Compound & Space group & Case & Theory & Remark & Result & experiment \\
\hline
Sc$_3$AsTe$_2$ & C2/c & - & hybrid DFT (HSE06) & - & calculated band gap 0.0 eV & - \\
L21 TiCu$_2$Al & - & Re$_{Ti}$ defect, 1 out of 8 & hybrid DFT (HSE06) & - & substitution energy 2.9 eV & - \\
TaNi$_6$Zn intermetallic & P-6m2 & neutral V$_{Ni}$ defect (site 1 of 2), 24-atom supercell, referenced to the pure elements & DFT-PBEsol & - & formation energy 1.7 eV & - \\
lithium gold phosphide LiAuP$_2$ & Cc & Zn$_{Au}$ defect, 1 out of 10 & hybrid DFT (HSE06) & - & calculated widest gap near the Fermi level 0.574 eV; calculated gap between filled and empty levels 0.000 eV & - \\
cesium aluminum selenide CsAlSe$_2$ & C2/c & (001)-oriented surface, 22.2 Å thick film & DFT (LDA) & doubtful: it includes the strain energy of another functional's geometry & surface energy 0.5 J/m² & - \\
ordered Hf$_{0.5}$Ti$_{0.5}$Te$_2$ & P2/m & - & HSEsol & - & density of states within about 0.4 eV of the Fermi level 0.254 states/eV per atom & - \\
LiO & P-6m2 & - & DFT (r2SCAN) & - & calculated band gap 2.3 eV & LiO (P63/mmc): optical gap 3.0 eV (powder, 295 K, UV/Vis diffuse reflectance) \\
Hf$_3$CoGa$_3$ intermetallic & C2/m & - & r2SCAN+rVV10 & - & volume 17 Å³ per atom & - \\
silver tin antimonide Ag$_4$SnSb & P4/mmm & - & MS1 & doubtful: it includes the strain energy of another functional's geometry & formation energy 0.0 eV per atom & - \\
GeSi5 & P63mc & - & HSE12s & - & calculated widest gap near the Fermi level 0.895 eV; calculated gap between filled and empty levels 0.895 eV & - \\
niobium iron arsenide Nb$_6$FeAs$_2$ & P-62m & - & PBEsol+DMFT & - & largest lasting moment of a d shell in the paramagnet 0.201 μB; largest instantaneous moment of a d shell 1.785 μB; mass enhancement of the quasiparticles 1.148 & - \\
Sc2Zr3Zn2 & R3m & - & DFT (r2SCAN) & - & lattice constant a 4.823 Å; lattice constant c 21.58 Å; density 5.664 g/cm³; mean distance to the nearest neighbour 2.826 Å; shortest distance between two atoms 2.788 Å & - \\